orthorhombic ordered Ga₀.₂Al₀.₈N (space group Immm, no. 71), uniaxial [010] strain of -1.5%; PBEsol; volume: 8.5 Å³/atom
orthorhombic gallium(III) antimonide (space group Cmc2₁, no. 36); LDA; volume: 27.8 Å³/atom
hexagonal Ca₂NI (space group P6₃/mmc, no. 194), under 0.5 GPa; CHGNet 0.3.0 (machine-learned potential); volume: 23.2 Å³/atom
monoclinic CsKBi₂O₄ (space group C2, no. 5); r2SCAN+D3(BJ); volume: 21.5 Å³/atom
orthorhombic Yb₂Ag₃RuSi₄ (space group C222, no. 21); r2SCAN-L; volume: 18.2 Å³/atom
cubic TiNbVW (space group F4̄3m, no. 216), under 4.5 GPa; HSE06; volume: 15.4 Å³/atom
orthorhombic BaSrRh₂Co₂As₄ (space group C222, no. 21); r2SCAN; volume: 19.8 Å³/atom
chalcopyrite ZnSiAs2 (space group I-42d); PBEsol+D3(BJ); volume: 20.8 Å³/atom
monoclinic BaSr₂LaO₄ (space group Cm, no. 8); HSE06; volume: 17.9 Å³/atom
tetragonal La₂SbTe (space group P4/mmm, no. 123); WC; volume: 33.1 Å³/atom
orthorhombic FeRu₃Ga₁₂ (space group Amm2, no. 38); HSE06; volume: 17.0 Å³/atom
AgCuO2 (space group C2/m); MACE-MPA-0 (machine-learned potential) (remark: doubtful: it relaxed to a cell whose proportions differ from the given one's by over 8%); volume: 13.3 Å³/atom; vs observed: AgCuO2 (R-3m): volume 12.39 Å³/atom (diffraction)